{"formula": "Sn2CuAu", "sg": "P-3m1, trigonal", "case": "uniaxial [0001] strain of +2.4%", "measured": "unstrained Sn2CuAu (P-3m1): a = 4.26, c = 5.269 Å (single crystal, X-ray diffraction)", "xc": "DFT-PBEsol", "a [angstrom]": 4.196, "unit-cell parameter c [angstrom]": 5.363, "density [g/cm3]": 10.11, "average distance from each atom to its closest neighbor [angstrom]": 2.697, "minimum first-shell coordination distance d_min of Cu [angstrom]": 2.682, "longest Cu bond length in the first coordination shell [angstrom]": 2.713}
{"formula": "chalcopyrite magnesium silicon phosphide", "sg": "I-42d, tetragonal", "case": "ε_biax = +3% in the (001) plane, all other strains zero", "xc": "mBJ", "hole effective mass (harmonic mean over directions) [m0]": 0.419}
{"formula": "ordered Sn0.5Ge3.5Pb3", "sg": "C2, monoclinic", "xc": "DFT-r2SCAN", "density of states within about 0.4 eV of the Fermi energy [states/eV per atom]": 0.125}
{"formula": "In2Ga3Sb5", "sg": "Imm2", "case": "-3.6% uniaxial strain along [100], other dimensions held", "measured": "unstrained Ga0.6In0.4Sb (alloy, F-43m): band gap 0.4 eV (polycrystal, 300 K, electrical and optical)", "xc": "DFT-r2SCAN", "remark": "doubtful: the gap is so narrow that the bands may be crossed or inverted", "theoretical lowest direct bandgap [eV]": 0.102}
{"formula": "NbTaSi2", "sg": "Pmm2", "xc": "DFT-PBEsol", "longest Ta bond length in the first coordination shell [angstrom]": 3.237}
{"formula": "Cd2Zn2S3Se", "sg": "P3m1", "xc": "WC", "electron band mass [m0]": 0.11}
{"formula": "SnCuInAg", "sg": "Pm, monoclinic", "xc": "DFT-PBEsol", "mean atomic volume [Å^3/atom]": 20}
{"formula": "periclase (magnesium oxide)", "measured": "shear modulus 130 GPa, Young's modulus 310 GPa (NaCl type, polycrystal), C11 297.1 GPa (single crystal, 298 K, adiabatic), C12 95.36 GPa, C44 148 GPa (periclase, single crystal, 298 K)", "xc": "rigid-ion Morse (force field)", "Hill shear modulus [GPa]": 101.0, "isotropic Young's modulus in the Voigt–Reuss–Hill (VRH) scheme [GPa]": 252.5, "stiffness matrix element C11 [GPa]": 295.4, "stiffness matrix element C12 [GPa]": 105.1, "stiffness matrix element C44 [GPa]": 105.1}
{"formula": "AlInO3", "sg": "R3c, rhombohedral", "xc": "DFT-PBE", "a [angstrom]": 5.199, "unit-cell parameter c [angstrom]": 13.52, "density [g/cm3]": 5.977, "average distance from each atom to its closest neighbor [angstrom]": 1.951, "minimum first-shell coordination distance d_min of O [angstrom]": 1.906, "longest O bond length in the first coordination shell [angstrom]": 2.301}
{"formula": "ZrSc2As2S2", "sg": "Pmmm, orthorhombic", "xc": "rSCAN", "density of states within about 0.2 eV of the Fermi energy [states/eV per atom]": 0.369}
{"formula": "VCuCs4F8", "sg": "I4/mcm, tetragonal", "xc": "DFT-r2SCAN", "maximum local spin moment [Bohr magnetons]": 2.580}
{"formula": "orthorhombic cesium lead bromide", "case": "under uniaxial strain of +2% in the [100] direction, other dimensions fixed", "xc": "DFT-r2SCAN", "average distance from each atom to its closest neighbor [angstrom]": 3.126, "minimum first-shell coordination distance d_min of Pb [angstrom]": 2.871, "longest Pb bond length in the first coordination shell [angstrom]": 3.242}
{"formula": "ordered In0.5Al0.5S0.75Se0.25", "sg": "Pm, monoclinic", "case": "-0.75% isotropic strain within the (010) plane", "xc": "HSE06@PBE", "theoretical lowest direct bandgap [eV]": 2.506}
{"formula": "V2CuAuSe4", "sg": "P-6m2, hexagonal", "xc": "PET-OMat-S (machine-learned potential)", "heat of formation [eV/atom]": -0.4}
{"formula": "ordered AlP0.25As0.5Sb0.25", "sg": "Cm, monoclinic", "case": "constrained to the Ga4PAs2Sb lattice", "xc": "DFT-HSE06", "theoretical lowest direct bandgap [eV]": 1.698}
{"formula": "CuZrSi2", "sg": "P4/nmm, tetragonal", "case": "-2% isotropic strain within the (001) plane", "xc": "PET-MAD-S 1.6 (machine-learned potential)", "remark": "without LO-TO splitting", "highest optical phonon frequency at Γ [1/cm]": 379}
{"formula": "K2Sr3La2O7", "sg": "Immm", "case": "+2.4% uniaxial strain along [100], other dimensions held", "xc": "PET-OMAD-S (machine-learned potential)", "strain-induced change in total energy [meV per atom]": 4.300, "uniaxial stress (+ tensile, − compressive) [GPa]": 2.949}
{"formula": "Pb3C2Ge", "sg": "Cm, monoclinic", "xc": "PET-OMat-S (machine-learned potential)", "Hill shear modulus [GPa]": 29.80, "isotropic Young's modulus in the Voigt–Reuss–Hill (VRH) scheme [GPa]": 76.33, "Poisson's ratio ν_H in the Hill approximation": 0.281, "speed of sound (longitudinal, polycrystalline) [km/s]": 3.387, "transverse acoustic velocity v_T in polycrystalline form [km/s]": 1.869, "elastic-constant Debye temperature T_D [K]": 217.1}
{"formula": "K3SbS3", "sg": "R3c", "xc": "PET-OMAD-S (machine-learned potential)", "heat of formation [eV/atom]": -1.0}
{"formula": "Nb3N2", "sg": "R-3m, rhombohedral", "case": "+3% isotropic strain within the (0001) plane", "xc": "DFT-PBE", "mean atomic volume [Å^3/atom]": 13}
{"formula": "GeHf2N4", "sg": "Pm", "xc": "DFT-PBE", "mean atomic volume [Å^3/atom]": 15}
{"formula": "Ni6ZrCaB", "sg": "P4mm, tetragonal", "case": "constrained to the CaZrPt6B lattice", "xc": "LAK", "density of states within about 0.2 eV of the Fermi energy [states/eV per atom]": 0.439}
{"formula": "HfSeS", "sg": "P-3m1, trigonal", "case": "+3% isotropic strain within the (0001) plane", "xc": "DFT (LDA)", "electron band mass [m0]": 0.53}
{"formula": "TaSbO5", "sg": "P1", "case": "P1 order with 33% unlike pairs", "xc": "MACE-MPA-0 (machine-learned potential)", "heat of formation [eV/atom]": -2.2}